First-principles data

Within PBE0@PBE, CuPt-ordered Ga0.5Al0.5As (space group R3m) (at 1 GPa) is found to have a calculated smallest direct gap of 2.332 eV.
Within HSE06@PBE, silicon dioxide (SiO2) (space group P6_322) (-1.5% biaxial strain in the (11-20) plane) (remark: doubtful: the cell may not be fully relaxed) is found to have a calculated smallest direct gap of 7.323 eV. Measurements on unstrained SiO2 (P42/mnm) find an optical gap of 8.75 eV (single crystal, 290 K, optical absorption threshold).
BiSbS3 (space group R3m) was studied in GW (G0W0@PBEsol), where its calculated smallest direct gap equals 0.643 eV.
B2NP (space group Pmm2) (at 1.5 GPa) was studied in HSE06, where its calculated smallest direct gap equals 1.548 eV.
Within PBE, Sc3InN4 (space group Cmmm) is found to have a calculated smallest direct gap of 0.784 eV.
Within PBE0, TiSiC2 (space group P63mc) (-1.5% uniaxial strain along [0001]) is found to have a calculated smallest direct gap of 2.812 eV.
thortveitite-type magnesium pyroarsenate was studied in revPBE+D3(BJ), where its calculated smallest direct gap equals 3.061 eV.
titanium orthosilicate (TiSiO4) (space group F-43m) was studied in PBE, where its calculated smallest direct gap equals 4.255 eV.
Within HSE06@PBE, SnMgO2 (space group Imma) (+1.5% uniaxial strain along [010]) is found to have a calculated smallest direct gap of 2.579 eV.
cubic STO (space group Pm-3m) was studied in PBE, where its calculated smallest direct gap equals 2.207 eV. In experiments on it, the smallest direct gap is 3.75 eV (perovskite, ellipsometry).
Within PBE0, SnTiSi2O8 (space group C2) (on the lattice of SnSi2GeO8) is found to have a calculated smallest direct gap of 6.174 eV.
1T-zirconium(IV) sulfide (space group P-3m1) (on the lattice of SnS2) was studied in r2SCAN, where its calculated smallest direct gap equals 1.757 eV.
Ge2Si (space group C2/m) was studied in HSE06@PBE, where its calculated smallest direct gap equals 0.885 eV.
AlB4N5 (space group Cm) (at 8 GPa) was studied in mBJ, where its calculated smallest direct gap equals 3.856 eV.
YInN2 (space group P-3m1) (at 2 GPa) was studied in PBEsol, where its calculated smallest direct gap equals 0.975 eV.
ZnCdSSe (space group P3m1) (-3% biaxial strain in the (0001) plane, other dimensions held) was studied in PBEsol, where its calculated smallest direct gap equals 0.355 eV. Experiment gives Cd0.5Zn0.5S0.5Se0.5 (wurtzite, P63mc) a band gap of 2.45 eV (film, 300 K, optical transmission).
Within r2SCAN, WMoO4 (space group Cm) (at 4.5 GPa) is found to have a calculated smallest direct gap of 1.470 eV.
Within LAK, SnCdGe2O7 (space group C2) (-1% uniaxial strain along [100]) is found to have a calculated smallest direct gap of 2.981 eV.
SrLaGaO4 (space group I4mm) (+0.75% biaxial strain in the (110) plane) was studied in HSE06@PBE, where its calculated smallest direct gap equals 5.416 eV.
Within PBEsol, HfTi3O8 (space group Cm) is found to have a calculated smallest direct gap of 2.997 eV.
Within LDA, zinc-blende Si0.5Ge0.5 is found to have a calculated smallest direct gap of 2.132 eV.
Within PBEsol, TiSc2SrO6 (space group R32) is found to have a calculated smallest direct gap of 2.390 eV.
Within HSE06@PBE, Mg2SSe (space group R3m) is found to have a calculated smallest direct gap of 3.546 eV.
Within WC, ordered Zr0.5Ti0.5O2 (space group Pmma) is found to have a calculated smallest direct gap of 2.222 eV. Measurements on Zr0.5Ti0.5O2 (alloy, Pbcn) find a band gap of 3.65 eV (diffuse reflectance at room temperature).
Within HSE06@PBE, Ga5InP5As (space group P3m1) (+1% uniaxial strain along [0001]) is found to have a calculated smallest direct gap of 1.406 eV.
Within HSE06, a sheet of InBiPBr (+4% biaxial strain in its plane) (remark: doubtful: the gap is so narrow that the bands may be crossed or inverted) is found to have a calculated smallest direct gap of 0.097 eV.
Within HSE06, a 2D form of indium monosulfide (InS) (+2.4% biaxial strain in its plane) is found to have a calculated smallest direct gap of 2.553 eV.
rubidium tin bromide (RbSnBr3) (space group Pm-3m) was studied in PBE, where its calculated smallest direct gap equals 0.600 eV.
Within HSE06, rhombohedral BiFeO3 (space group R3c) (+1.5% biaxial strain in the (0001) plane) is found to have a calculated smallest direct gap of 3.247 eV and a largest spin moment on one atom of 4.124 μB. When unstrained BiFeO3 (rhombohedrally distorted perovskite, R3c) is measured, the ordered moment is 4.11 μB (single crystal, for Fe).
Within PBE0@PBE, ordered Ga0.375Al0.625As (space group P3m1) (-1.2% biaxial strain in the (11-20) plane) is found to have a calculated smallest direct gap of 2.237 eV.
Within BLYP, ordered Ge0.5Si0.5O2 (space group Cc) is found to have a calculated smallest direct gap of 4.703 eV.
cubic perovskite HgCsF3 (+2.4% biaxial strain in the (001) plane) was studied in r2SCAN, where its calculated smallest direct gap equals 3.042 eV.